[PET-OMat-S (machine-learned potential)] Cu3Se2Te (space group P3m1): cell volume per atom = 21.4 A^3/atom
[DFT-PBEsol] TeMoO6 (space group P21/m): avg. NN distance at the Te site (5 neighbors) = 1.902 Å
[PET-OMat-S+D3(BJ) (machine-learned potential)] silver sulfide Ag2S (space group Fm-3m): cell volume per atom = 19.2 A^3/atom [experiment: Ag2S (P21/c): volume 18.90 Å³/atom (diffraction)]
[DFT-HSE06] ordered CuIn0.5Al0.5O2 (space group P-3m1), uniaxial [0001] strain of -1.5%: calculated Eg (direct) = 3.293 eV
[DFT-r2SCAN] intermetallic Li2Eu (space group Fd-3m): electronic DOS in a window of about ±0.2 eV centered on the Fermi energy = 0.896 states/eV per atom, spin polarization P close to the Fermi level = 57.75 %, largest local magnetic moment (spin contribution) = 6.738 Bohr magnetons
[r2SCAN+rVV10] rhenium chloride ReCl6 (space group R-3), at 2 GPa: electronic DOS in a window of about ±0.2 eV centered on the Fermi energy = 0.446 states/eV per atom, spin polarization P close to the Fermi level = 99.68 %, largest local magnetic moment (spin contribution) = 0.936 Bohr magnetons
[PET-MAD-S 1.6 (machine-learned potential)] ordered Hf0.75Zr0.25C (space group P4/mmm), keeping the Hf3TiC4 lattice: lowest optical phonon frequency at Γ (imaginary shown as negative) = 106.8 1/cm
[DFT-r2SCAN] Sr2NbTiO6 (space group P4/mmm), at 4 GPa: electronic DOS in a window of about ±0.2 eV centered on the Fermi energy = 0.189 states/eV per atom
[PBE+U] Co3Nb4O12F2 (space group R-3m): largest local magnetic moment (spin contribution) = 2.790 Bohr magnetons
[DFT-PBEsol] scandium copper aluminum oxide ScCu2AlO4 (space group P-3m1): cell volume per atom = 11.3 A^3/atom
[DFT-r2SCAN] ordered HfS1.5Se0.5, ultrathin sheet: ionization potential (IP) = 6.38 eV
[AM05] SnGePb (space group Imm2): electronic DOS in a window of about ±0.2 eV centered on the Fermi energy = 0.148 states/eV per atom